DFT results

compound & symmetry & system & method & average volume per atom [A^3/atom] & experimental value \\
\hline
GeBiInSe$_4$ & I$\bar{4}$m2 & - & MACE-MPA-0 (machine-learned potential) & 26.7 & - \\
TaAsO & P2$_1$/c & - & GGA-PBE & 15.8 & - \\
hafnium tin oxide (HfSnO$_4$) & P2$_1$/c & - & GGA-PBE & 12.7 & - \\
Al$_2$AsN & Cm & - & SevenNet-l3i5 (machine-learned potential) & 15.9 & - \\
barium nickel copper germanide (BaNi$_4$Cu$_5$Ge$_4$) & I4/mcm & - & GGA-PBE & 14.6 & - \\
AuAg$_2$ intermetallic & Fm$\bar{3}$m & - & GGA-PBEsol & 20.3 & - \\
ordered Sr$_{0.5}$Ca$_{0.5}$ZrO$_3$ & Imm2 & under 20 GPa pressure & LDA & 11.8 & - \\
Hg3Zn3SeTe5 & P3m1 & +1% biaxial strain in the (0001) plane & GGA-PBEsol & 30.5 & - \\
In$_3$P$_2$As & P3m1 & - & PET-OMAD-S (machine-learned potential) & 26.3 & - \\
lithium mercury phosphide (LiHgP) & F$\bar{4}$3m & (111) biaxial strain, ε = +1% & r²SCAN+D3(BJ) & 18.9 & - \\
HgZnSe2 & P3m1 & P3m1 order with 25% unlike pairs & PET-OMAD-S+D3(BJ) (machine-learned potential) & 24.6 & - \\
ordered SnS$_{0.25}$Se$_{0.25}$Te$_{0.5}$ & Pm & (001) biaxial strain, ε = -0.8% & r²SCAN & 30.3 & - \\
cubic potassium germanium iodide & - & - & GGA-PBEsol & 39.3 & - \\
monoclinic Cr$_3$Se$_4$ & - & +2% strain applied along the [010] axis & GGA-PBE & 20.2 & - \\
anti-NiAs-type niobium nitride & - & (0001) biaxial strain, ε = +3% & PET-OMat-S (machine-learned potential) & 11.4 & unstrained NbN (P63/mmc): volume = 10.55 Å³/atom (diffraction) \\
CoAl$_3$ intermetallic & Pm$\bar{3}$m & +3% strain applied along the [111] axis & CHGNet 0.3.0 (machine-learned potential) & 13.9 & - \\
Ir$_3$Pt intermetallic & Cmmm & - & GGA-PBE & 14.8 & - \\
Na$_2$Hg$_2$CSe & P$\bar{6}$m2 & - & LDA & 20.8 & - \\
ordered ZnSn$_{0.5}$Si$_{0.5}$O$_3$ & R3 & (0001) biaxial strain, ε = +1.2% & PET-MAD-S 1.6 (machine-learned potential) & 10.3 & - \\
ordered Al$_{0.75}$Sc$_{0.25}$N & P$\bar{4}$3m & - & GGA-PBE & 11.6 & - \\
magnesium cobalt nickel carbide (Mg$_2$Co$_3$Ni$_3$C$_2$) & Pmmm & - & LDA & 10.3 & - \\
TaTiS$_3$Te & P3m1 & under 0.5 GPa pressure & PBE+D3(BJ) & 20.2 & - \\
rock-salt TaC & Fm-3m & - & GGA-PBE & 11.2 & volume = 11.04 Å³/atom (diffraction) \\
MnV intermetallic & Pm$\bar{3}$m & - & GGA-PBE & 11.9 & volume = 12.19 Å³/atom (diffraction) \\